Calculated properties

Calculations on a Sb-on-Si substitution (Sb$_{\mathrm{Si}}$) (site 1 of 4) in Sn$_{2}$Si$_{4}$C$_{5}$Ge (space group Cm) (1 of 12 replaced) with r²SCAN+SOC yield an electronic density of states near the Fermi level (within about 0.4 eV) of 0.093 states/eV per atom.

Calculations on the (11-20) surface of millerite (NiS) (space group R3m) (4.7 Å film) with GGA-PBEsol yield an electronic density of states near the Fermi level (within about 0.2 eV) of 0.750 states/eV per atom.

Calculations on ordered Cd$_{0.8}$Zn$_{0.2}$Te (space group Imm2) with PET-OMat-S (machine-learned potential) yield a volume of 34.9 Å³ per atom.

Calculations on a (11-20)-oriented surface of Ni$_{2}$Cu (space group P-3m1) (6.3 Å thick film) with GGA-PBE yield an E$_{vac}$ − E$_{F}$ of 4.52 eV.

Calculations on HfZrSi2 (space group P21/m) with GGA-PBE yield an electronic density of states near the Fermi level (within about 0.2 eV) of 0.244 states/eV per atom.

Calculations on an atomically thin sheet of ordered WS$_{1.5}$Se$_{0.5}$ (space group Pm) (1 layer thick) with r²SCAN+rVV10 (remark: doubtful) yield an IP of 5.92 eV.

With GGA-PBEsol, we obtain for a neutral Re vacancy (V$_{\mathrm{Re}}$) (site 2 of 2) in Re$_{3}$Ir (space group I4/mmm) (Re-rich environment, 32 atoms per supercell) a ΔE$_{f}$ of 3.22 eV.

With GGA-PBE, we obtain for ordered Mg$_{0.25}$Cd$_{0.5}$Zn$_{0.25}$Te (space group Cm) (remark: without LO-TO splitting) a highest Γ-point phonon frequency of 243 cm^-1.

Calculations on Si8GeCSn6 (space group Cm) with GGA-PBE yield a mean separation ⟨d⟩ between germanium and its 4 closest neighbors of 2.542 Å and a mean separation ⟨d⟩ between carbon and its 4 closest neighbors of 2.203 Å.

With GGA-PBEsol, we obtain for a (110)-oriented surface of alpha-Al (11.4 Å thick film) an E$_{vac}$ − E$_{F}$ of 4.18 eV. As measured, it has a work function of 4.28 eV (fcc, (110) face).

With LDA, we obtain for InGaAlN$_{3}$ (space group P2$_{1}$) a mean separation ⟨d⟩ between aluminum and its 4 closest neighbors of 1.883 Å.

Calculations on a (100)-oriented surface of Si$_{5}$C (space group Imm2) (5.3 Å thick film) with GGA-PBEsol yield an electronic density of states near the Fermi level (within about 0.2 eV) of 0.550 states/eV per atom.

Calculations on a (110)-oriented surface of CoAgAl$_{2}$ (space group P4mm) (9.0 Å thick film) with GGA-PBEsol yield an E$_{vac}$ − E$_{F}$ of 4.57 eV.

Calculations on AgAlSb4O12 (space group P2/m) with GGA-PBE (remark: doubtful) yield an electronic density of states near the Fermi level (within about 0.4 eV) of 0.060 states/eV per atom.

With rev-vdW-DF2, we obtain for Tl4SeS3 (space group Fmm2) a ΔH$_{mix}$ relative to TlSe (I4/mcm) and TlS (I4/mcm) of 3.750 meV per atom.

With rev-vdW-DF2, we obtain for an atomically thin sheet of alpha-SnS (1 layer thick) a mean nearest-neighbour distance of 2.585 Å, a vertical distance between the top and bottom atoms of 2.946 Å, a unit cell dimension a of 4.053 Å and a unit cell dimension b of 4.200 Å.

With SevenNet-l3i5 (machine-learned potential), we obtain for a (0001)-oriented surface of A-Ce$_{2}$O$_{3}$ (17.8 Å thick film) a surface energy σ of 0.66 J/m2.

Calculations on a neutral P vacancy (V$_{\mathrm{P}}$) in zinc-blende AlP (supercell of 54 atoms) with r²SCAN (remark: doubtful: the moment doesn't fit the electron count, so bands are partly filled on this k-mesh) yield a theoretical width of the largest electronic gap close to E$_{F}$ of 1.330 eV and a theoretical E$_{LUMO}$ − E$_{HOMO}$ of 0.000 eV. When undoped AlP (sphalerite, F-43m) is measured, the band gap is 2.5 eV (298 K).

With GGA-PBEsol, we obtain for a thin film exposing the (0001) face of ScCd$_{3}$ (about 7 Å thick, with zinc in place of the outermost cadmium) (remark: doubtful) an electronic density of states near the Fermi level (within about 0.2 eV) of 0.688 states/eV per atom.

Calculations on Hf$_{2}$ZrSi$_{3}$N$_{8}$ (space group P1) with GGA-PBEsol yield a heat of formation of -1.28 eV/atom.

Calculations on Hf2Zr2S3Se5 (space group P3m1) with MACE-MPA-0+D3(BJ) (machine-learned potential) yield a heat of formation of -1.48 eV/atom.

With r²SCAN, we obtain for a (11-20)-oriented surface of 3R-LaCuO$_{2}$ (9.6 Å thick film) an electron affinity χ of 1.34 eV.

Calculations on a sheet of SnBiSbTe4 (space group R3m) (2 layers) with HSE06 (remark: doubtful) yield an IP of 5.04 eV.

With GGA-PBE, we obtain for a neutral Ge interstitial in beta-Ge3N4 (space group P63/m) (28-atom cell) a largest displacement of a host atom of 0.059 Å.